Computed values

Within LDA, Zn2CdF2Br4 (space group I4/mmm, no. 139) is found to have a volume of 23.4 Å³/atom. Ta4C3P (space group Pm-3m, no. 221) was studied in LDA, where its volume equals 11.9 Å³/atom. ordered Al0.4Ga0.6P (space group I-4m2, no. 119) was studied in PBE, where its volume equals 20.9 Å³/atom. Within EAM (force field), NiFe (space group C2/m) is found to have a volume of 11.3 Å³/atom. As measured, NiFe (P4/mmm) has a volume of 11.49 Å³/atom (diffraction).